crystal; space group; system; method; remark; result; observed
ordered Mg₀.₅Zn₀.₅Se; No. 8; -; HSE06 hybrid DFT; -; calculated E_gap 2.73 eV; -
TaTiCo₆; No. 25; -; BEEF-vdW; -; net magnetization 0.57 Bohr magnetons per atom; -
Ge₂Sb₂Se₅; No. 8; ε_[100] = +0.5%, uniaxial; HSE06 hybrid DFT; doubtful: the cells may differ in a second way, such as a distortion that only some of them made, so their differences needn't come from the stated change; calculated E_gap 0.27 eV; -
K₂GeBr₆; No. 87; -; MS-B86bl; -; E_form -1.08 eV/atom; -
C₃₀H₁₅IN₉; No. 1; under an applied pressure of 3 GPa; vdW-DF2; doubtful: the cell isn't fully relaxed; maximum site-projected spin moment 0.015 Bohr magnetons; -
Li₂BaCrO₄; No. 121; -; AM05+U; -; net magnetization 0.25 Bohr magnetons per atom; -
CHN₅O₃; No. 9; ε_[001] = -0.8%, uniaxial; HSE06+D3; doubtful; harmonic average of the effective mass of holes over crystal directions 4.742 m0; -
Ti₄Mn₃Rh; No. 123; -; MACE-MPA-0 (machine-learned potential); -; lowest zone-centre optic mode frequency (negative when imaginary) 73.27 cm⁻¹; -
PdCoO₂ delafossite; -; ε_[0001] = -1%, uniaxial; PBEsol+DMFT; -; "largest long-lived d-shell local moment in the paramagnetic state 0.072 Bohr magnetons; largest instantaneous d-electron local moment 1.030 Bohr magnetons; quasiparticle mass renormalization 1.215"; -
RhSnTe; No. 14; +3% isotropic strain within the (010) plane; HSE06 hybrid DFT; -; average volume per atom 23.1 Å3/atom; -
36H-silicon carbide; No. 156; shear strain of +4.5% between the [0001] and [112̄0] directions; HSE06 hybrid DFT; -; electron effective mass m* 0.51 m0; unstrained SiC (α, P63mc): electron mass 0.6 m_e (averaged effective mass)
CaGe₂O₅; No. 2; -; rigid-ion Morse (force field); doubtful; average volume per atom 11.8 Å3/atom; volume 11.35 Å³/atom (diffraction)